Calculated properties

[PBE+D3(BJ)] PdPtSSeTe2 (space group #6), (1+1) SL: average distance from Se to its 3 nearest neighbors = 2.608 Å, average distance from S to its 3 nearest neighbors = 2.478 Å
[WC] Pd2GeSi (space group Pmn21) (remark: doubtful: it includes the strain energy of another functional's geometry): E_form = -0.52 eV/atom
[rev-vdW-DF2] BiGeSbTe4, 2D form, bilayer, 180° twist, Te above subsurface Te (remark: doubtful): ionisation energy = 5.38 eV
[HSE06@PBE] Sb2Se2Te, sheet, two layers, turned 180°, Se over Se: computed smallest valence-to-conduction band gap at the same k-point = 0.634 eV
[DFT-PBE] YNi2 (space group Fd-3m): DOS within ~0.4 eV of EF = 0.662 states/eV per atom
[PBE+D3(BJ)] BeBr2 (space group #72): CBM effective mass = 0.42 m_0
[PET-OMat-S+D3(BJ) (machine-learned potential)] CuAu-ordered Ga2AsSb (space group P-4m2): E_form = -0.16 eV/atom
[RPBE+D3] Bi2Te3, 2D form, parallel-stacked bilayer with Te directly above non-interfacial Te: computed bandgap = 0.53 eV
[PET-OMat-S (machine-learned potential)] Cd2Hg2S3Se (space group #25), (2+2) SL: E_form = -0.38 eV/atom
[DFT-PBEsol] Ag3Au3InSn (space group #187), (1+1) SL (remark: doubtful: the average over energy may be far from the value at the Fermi level itself, and can even change the other way): DOS within ~0.4 eV of EF = 0.298 states/eV per atom
[DFT (LDA)] SSeSn, 2D form, two monolayers stacked with a 180° twist, selenium above sulfur: computed bandgap = 0.53 eV
[PET-OMAD-S+D3(BJ) (machine-learned potential)] GePt2SiTi2 (space group #115), (2+2) SL: V/N = 16.4 Å³/atom
[PBEsol+D3(BJ)] GeI2LaLu, 2D form, bilayer, parallel stacking, I over Lu (remark: doubtful: the gap is so narrow that the bands may be crossed or inverted): computed bandgap = 0.06 eV
[DFT-PBEsol] GeRu4SnZn2 (space group #123), (1+1) SL: V/N = 14.0 Å³/atom
[MS2] NbTi5 (space group #8): DOS within ~0.4 eV of EF = 1.274 states/eV per atom
[DFT-r2SCAN] GeLaSi (space group #119), (1+1) SL: V/N = 23.0 Å³/atom
[PBE+D3(BJ)] Sb2SeTe2, 2D form, two monolayers stacked with a 180° twist, selenium above tellurium (remark: doubtful): EA = 4.05 eV
[vdW-DF-C09] rhombohedral NaNbO3 (space group #161): V/N = 11.9 Å³/atom; vs experiment: volume 11.93 Å³/atom (84 K, diffraction)
[DFT-PBEsol] CoFe3MnNi3 (space group #25), (2+2) SL: average distance from Ni to its 8 nearest neighbors = 2.422 Å
[PBE+D3(BJ)] PtS2, 2D form, bilayer, 180° twist, S above subsurface S: unit-cell parameter a = 3.543 Å, mean NN distance = 2.388 Å, thickness between the outermost atoms = 7.622 Å, distance between the centres of the two layers = 5.149 Å
[DFT-PBE] Al2As3Ga2Sb (space group #5) (remark: doubtful: it includes the strain energy of another functional's geometry): E_form = -0.34 eV/atom
[PET-OMat-S (machine-learned potential)] Al2As2InP (space group #156): E_form = -0.41 eV/atom
[DFT (LDA)] CrPI, sheet, two layers, parallel, P over a hollow: magnetic moment per atom = 0.66 μB/atom
[DFT-PBEsol] hcp Zr: bulk resistivity × MFP, c direction = 9.477 10⁻¹⁶ Ω m²
[MACE-MPA-0 (machine-learned potential)] CCr2N3Ti2 (space group #65), (1+1) SL: compression modulus = 227 GPa
[PET-OMat-S (machine-learned potential)] Cd2Mg2SeTe3 (space group #25): compression modulus = 37 GPa
[vdW-DF-cx] CNbTi (space group #156): DOS within ~0.4 eV of EF = 0.800 states/eV per atom
[rev-vdW-DF2] Te2V, 2D form: EA = 5.13 eV
[DFT-r2SCAN] SSe5Zn6 (space group #8): E_form = -0.86 eV/atom
[DFT-r2SCAN] Sn2TeS3 (space group C2): E_form = -0.34 eV/atom
[SevenNet-l3i5 (machine-learned potential)] AgAu2NaO2 (space group #67), (1+1) SL: E_form = -0.42 eV/atom
[r2SCAN+D3(BJ)-ATM] InGaSTe, sheet, two layers, turned 180°, S over Te (remark: doubtful): EA = 3.48 eV